First-principles data

At the rigid-ion Morse (force field) level, SrAl2TiO6 (R32) shows a mean atomic volume of 10.6 Å³/atom. At the rSCAN level, cubic AlP shows a mean atomic volume of 20.5 Å³/atom. At the PBE level, CuIn2Al3O8 (Cm) shows a shortest Al–neighbor distance in the first coordination shell of 1.790 Å and a longest center-to-vertex distance in the Al coordination polyhedron of 1.996 Å. At the r2SCAN level, WN2 (P-6m2) (+2% uniaxial strain along [1-100]) shows a lowest optical phonon frequency at Γ (imaginary shown as negative) of 552.3 cm⁻¹, a mean electronic dielectric constant ε<sub>∞</sub> of 13.36 and a long-wavelength index of refraction (isotropic average) of 3.655. At the MACE-MPA-0 (machine-learned potential) level, CoFeNi (Amm2, No. 38) shows a B<sub>0</sub> of 177 GPa. Measurements on CoFeNi (alloy, Fm-3m) find a bulk modulus of 177 GPa (from single-crystal sound velocities). According to HSE06@PBE, GaBi3Al4O12 (R3) has a computed bandgap energy of 3.82 eV. According to PBEsol, Fe<sub>6</sub>MnPt (P4/mmm, No. 123) has a ρ of 10.43 g/cm³, an avg. NN distance r<sub>NN</sub> of 2.449 Å, a unit-cell edge length a of 4.032 Å, a cell length c of 5.727 Å and a mean bond length between the Mn site and its 8 nearest neighbours of 2.423 Å. At the PBE level, AuCu5Sn6 (C2/m) shows a mean atomic volume of 20.1 Å³/atom.